Compound	Space group	Case	experimental value	Theory	Remark	Result
Na3TaS4	I-42m	-	-	MS-PBEl	-	mean atomic volume 29.1 Å³ per atom
hexagonal Zr2HfB6	P6/mmm, hexagonal	-	-	HSE06	-	density of states within about 0.2 eV of the Fermi energy 0.086 states/eV per atom; VRH shear modulus G 258.8 GPa; isotropic Young's modulus in the Voigt–Reuss–Hill (VRH) scheme 580.2 GPa; second-order elastic constant C11 620.1 GPa; second-order elastic constant C12 56.89 GPa; second-order elastic constant C13 118.8 GPa
Ca4Pd4ZnAg	C2/m	-	-	PBEsol	-	density of states within about 0.2 eV of the Fermi energy 0.385 states/eV per atom
cubic AlPt3	Pm-3m, cubic	-2.25% uniaxial strain along [111]	unstrained AlPt3 (L1_2, Pm-3m): a = 3.877 Å; unstrained AlPt3 (phase not stated): density = 17.453 g/cm³ (X-ray)	r2SCAN	-	unit cell dimension a 3.879 Å; volumetric mass density 17.43 g/cc; average nearest-neighbor distance ⟨d_NN⟩ 2.716 Å; smallest first-neighbour distance of platinum 2.716 Å; distance from Pt to its farthest first-shell neighbor 2.770 Å; strain averaged over the two transverse directions 0.711 %
trigonal ordered LiSe0.75S0.25	P3m1, trigonal	-	-	rev-vdW-DF2	-	mean atomic volume 18.8 Å³ per atom
beta-GaSe	-	started as P63/mmc	GaSe (P-6m2): thermal conductivity = 16.2 W/(m K) (single crystal, in the basal plane, 300 K, read from curves of Guseinov & Rasulov 1966), thermal conductivity = 2 W/(m K) (single crystal, along c, 300 K, read from curves of Guseinov & Rasulov 1966); GaSe (phase not stated): thermal conductivity = 9 W/(m K) (in the basal plane)	r2SCAN+D3(BJ)	-	isotropic average of the lattice thermal conductivity tensor at 300 K 18.81 W/(m·K); basal-plane (⊥ c) lattice thermal conductivity at T = 300 K 27.27 W/(m·K); lattice thermal conductivity κ_L along c at 300 K 1.897 W/(m·K); orientation-averaged phonon thermal conductivity at 300 K for isotopically pure material 19.86 W/(m·K)
cubic WBaF6	Fm-3m, cubic	-2% uniaxial strain along [001]	-	vdW-DF3-opt1	-	energy difference ΔE with respect to the unstrained lattice 3.900 meV atom⁻¹; applied uniaxial stress (σ > 0 for tension) -2.792 GPa
A15 IrTi3	-	+3.6% biaxial strain in the (001) plane	-	PBEsol	-	softest optical mode frequency at q = 0 (negative if unstable) 108.9 cm^-1
IrRhZnAl	F-43m	-	-	HSE06	-	computed band gap 0.00 eV
orthorhombic ordered CaGa0.5Al0.5	Cmcm, orthorhombic	-	-	HSE06	-	ΔE_f -0.35 eV/atom
CaHfO3	Cmcm	-	CaHfO3 (Pnma): formation enthalpy = -425.1 kcal/mol, or -3.687 eV/atom (298 K)	r2SCAN+D3(BJ)	-	ΔE_f -3.65 eV/atom
triclinic HgCu2BrCl2I	P1, triclinic	+1.6% biaxial strain in the (001) plane	-	r2SCAN	-	mean atomic volume 27.7 Å³ per atom
trigonal Sn4Ge7Si	P3m1, trigonal	-	-	MACE-MPA-0 (machine-learned potential)	without LO-TO splitting	ω_max(Γ) 318 cm^-1
tetragonal Ti2ZrTa3N6	P4/mmm, tetragonal	-	-	HSE06	-	ΔE_f -1.38 eV/atom
zinc-blende BeSe	F-43m	at 20 GPa	BeSe (zincblende, F-43m) at ambient pressure: smallest direct gap = 5.5 eV (direct gap at zone centre)	HSE06	-	computed smallest valence-to-conduction band gap at the same k-point 6.019 eV
cubic Sn3AlRu4	Im-3m, cubic	-	-	r2SCAN	-	longitudinal wave velocity of the polycrystalline aggregate 5.622 km/s; transverse elastic wave velocity in the polycrystal 2.999 km/s; Debye temperature from elastic constants 398.6 K